Compound & Space group & System & Functional & Result \\
\hline
Rb2Na2Sn2Sb2BrCl & R3m & (11-20) surface plane & r2SCAN & ionization potential 3.73 eV \\
2H-LiNbS2 & - & - & r2SCAN+rVV10 & formation energy -1.49 eV per atom \\
Sr4Ta3VO12 & P4/mnc & wavelength: 555, thickness: 200 & r2SCAN & contrast of the reflectance between polarisations at 555 nm 3 points \\
Ti9Sn4O26 & C2/m & - & B3LYP & volume 12.0 Å³ per atom \\
Nd2SnS4 & I-42d & wavelength: 193 & HSE06 & refractive index at 193 nm on HSE06's bands 1.80; birefringence at 193 nm on HSE06's bands 0.089 \\
Mg2HfAlB8 & P6/mmm & - & r2SCAN & volume 9.4 Å³ per atom \\
MgBeSe2 & I-42d & - & r2SCAN+rVV10 & shear modulus 30 GPa; Young's modulus 77 GPa \\
LaPtIr2O6 & Cmmm & - & r2SCAN & volume 12.5 Å³ per atom \\
ZnSc8Ti9N18 & R-3m & - & r2SCAN & net magnetic moment 0.00 μB per atom \\
LiGaTi2O6 & R3 & - & r2SCANh & volume 9.8 Å³ per atom \\
CaTiTa3V2Co2Ru4Sb7 & R3m & temperature: 300 & r2SCAN & lattice thermal conductivity in its best direction at 300 K by the Boltzmann equation in r2SCAN 8.95 W/(m K); mean lattice thermal conductivity with one isotope of each element at 300 K by the Boltzmann equation in r2SCAN 6.95 W/(m K); share of the heat-carrying phonons' scattering that is by four-phonon collisions at 300 K by the Boltzmann equation in r2SCAN 3.7 %; free path beyond which half of the heat is carried at 300 K by the Boltzmann equation in r2SCAN 51.0 nm; lattice thermal conductivity along a at 300 K by the Boltzmann equation in r2SCAN 8.95 W/(m K); lattice thermal conductivity along b at 300 K by the Boltzmann equation in r2SCAN 8.95 W/(m K) \\
TmS2 & P4/nmm & - & r2SCAN+rVV10 & shear modulus 52 GPa; Young's modulus 135 GPa \\
Cd2InAsS2 & Imm2 & - & HSE06 & volume 26.6 Å³ per atom \\
Rb2As3 & Fddd & (113) surface plane & r2SCAN & surface energy 0.21 J/m² \\
Bi2(CO3)F4 & Ama2 & - & HSE06 & theoretical band gap 5.57 eV \\
B7O6N3 & Cm & - & HSE06 & theoretical band gap 5.33 eV \\
FeSn2SbO8 & Immm & - & r2SCAN+U & net magnetic moment 0.00 μB per atom \\
Hg2Si3S8 & P-4 & - & r2SCAN+rVV10 & density 4.16 g/cm³; energy above competing phases 30 meV/atom; cohesive energy 3.69 eV/atom \\
KMgSb & P4/nmm & - & strained cells' levels (r2SCAN, without spin-orbit coupling) & holes' deformation potential 2.6 eV \\
Mg3Ga3N5 & R3m & - & the Wannier-Mott model (on r2SCAN's masses and permittivity) & binding energy of the exciton by the Wannier-Mott model 0.070 eV; radius of the exciton by the Wannier-Mott model 19.5 Å \\
MnRh2O4 & P2/m & (001) surface plane & r2SCAN+U & ionization potential 3.21 eV \\
CsTa3Te3 & P63/m & - & r2SCAN & largest atomic moment 0.39 μB; magnetisation 0.00 T; size of the spin polarisation at Fermi level 0.00 %; lead of parallel spins over the best other order -26 meV per magnetic atom \\
CaGe3Se4 & P1 & - & B3LYP, of the electrons alone, at long wavelengths & birefringence 0.391; refractive index 2.832 \\
Ti2Ta3 & R-3m & - & r2SCAN+rVV10 & net magnetic moment 0.00 μB per atom \\
CsKFe2Si2O8 & P21 & - & r2SCAN+U+rVV10 & largest longitudinal piezoelectric stress coefficient 0.71 C/m²; largest longitudinal piezoelectric strain coefficient 7.8 pC/N; largest piezoelectric shear coefficient 11.9 pC/N; hydrostatic piezoelectric coefficient 10.9 pC/N; least principal strain coefficient in a field along the polar axis -2.6 pC/N; largest transverse coefficient e31,f of a clamped film 0.47 C/m² \\
PdCrF6 & P-1 & - & r2SCAN+U & formation energy -2.23 eV per atom \\
BaBe2S3 & Cmcm & - & r2SCAN & net magnetic moment 0.00 μB per atom \\
copper(II) titanate (CuTiO3) & P-1 & - & r2SCAN & density 5.03 g/cm³; energy above competing phases 50 meV/atom; cohesive energy 5.67 eV/atom \\
TmGa2Te3 & Immm & - & the Hubbard-I limit (on PBEsol, with multiplets scaled to measurement) & f ion's valence in the Hubbard-I limit 3; energy to bring an electron from the filled bands into the f shell, in the Hubbard-I limit 1.5 eV \\
BeGa2O4 & I-42d & - & HSEsol & formation energy -2.26 eV per atom \\
PbZnO2 & Pbca & - & r2SCAN & density 8.29 g/cm³; energy above competing phases 103 meV/atom; cohesive energy 3.83 eV/atom \\
Na2BiNbO6 & P21/c & start: r²SCAN, carriers: electrons & G₀W₀@r2SCAN & electron mass by G0W0, in the lightest direction 0.37 mₑ; electron mass by G0W0, in the heaviest direction 0.42 mₑ; assured density-of-states mass of the electrons by G0W0 0.39 mₑ; complexity factor of the electrons by G0W0 1.7; assured complexity factor of the electrons by G0W0 1 \\